Calculated properties

| Formula | Symmetry | System | Theory | Remark | Volume [Å³/atom] | lab value |
|---|---|---|---|---|---|---|
| LaGa2 | P6/mmm | -1% uniaxial strain along [1-100] | SG4 | - | 23 | unstrained LaGa2 (P6/mmm): volume 23.71 Å³/atom (diffraction) |
| ZrMn6GaSn5 | P-6m2, no. 187 | - | HSE12s | - | 20 | - |
| CdTe | P-3m1 | - | rev-vdW-DF2 | - | 34 | CdTe (F-43m): volume 34.01 Å³/atom (diffraction) |
| BeCu2ZrS4 | C2, no. 5 | - | r²SCAN | - | 18 | - |
| Cr2MoZn12 | I4/m, no. 87 | - | GGA-PBEsol | - | 14 | - |
| cubic TiS2 | Fd-3m | -1.6% uniaxial strain along [001] | GFN1-xTB (tight binding) | - | 19 | unstrained TiS2 (C2/m): volume 39.12 Å³/atom (diffraction) |
| InGa2AlAs4 | Pm, no. 6 | -0.75% uniaxial deformation along [100] | GGA-PBEsol | - | 24 | - |
| ScAgNiGa | P63mc, no. 186 | - | GGA-PBEsol | - | 16 | - |
| BeHgGe2As4 | P1 | - | GGA-PBEsol | - | 22 | - |
| ScAuIn5 | P4/mmm, no. 123 | - | N12 | - | 23 | - |
| Ag3TlGa2S6 | I-4, no. 82 | - | HSEsol | - | 22 | - |
| U2TlSe6 | Immm, no. 71 | under biaxial strain of +3.6% in the (001) plane | CHGNet 0.3.0 (machine-learned potential) | doubtful: it relaxed to a cell whose proportions differ from the given one's by over 8% | 28 | unstrained U2TlSe6 (Immm): volume 26.97 Å³/atom (100 K, diffraction) |
| C2H6O2S | Cmcm, no. 63 | - | SevenNet-0+D3(BJ) (machine-learned potential) | - | 9 | volume 9.22 Å³/atom (4 K, diffraction) |
| SiO2 | P21/c | -2.25% biaxial strain in the (100) plane | non-SCC DFTB (tight binding) | - | 15 | unstrained SiO2 (P3221): volume 13.03 Å³/atom (diffraction) |
| AgPd5 | C2/m, no. 12 | - | GGA-PBEsol | - | 15 | - |
| Ta3Rh | Cmcm, no. 63 | - | r²SCAN | - | 17 | - |
| Nb10Ge7 | P-31m, no. 162 | - | SCAN+rVV10 | - | 16 | - |
| TaSiP | P4/nmm, no. 129 | - | SevenNet-l3i5 (machine-learned potential) | - | 15 | - |
| Fe4Al | I4/m, no. 87 | - | r²SCAN | - | 12 | - |
| WAl2 | P6422 | - | WC | - | 15 | - |
| hafnium(II) oxide | P-62m, no. 189 | -1% uniaxial deformation along [11-20] | HSE | - | 12 | - |
| V3CrC4 | P4/mmm | - | GFN1-xTB (tight binding) | - | 8 | - |
| LiY2Cu2 | P4/mbm, no. 127 | - | HISS | - | 22 | - |
| Ti2AlN | P63/mmc, no. 194 | under biaxial strain of -0.75% in the (11-20) plane | GGA-PBEsol | - | 13 | - |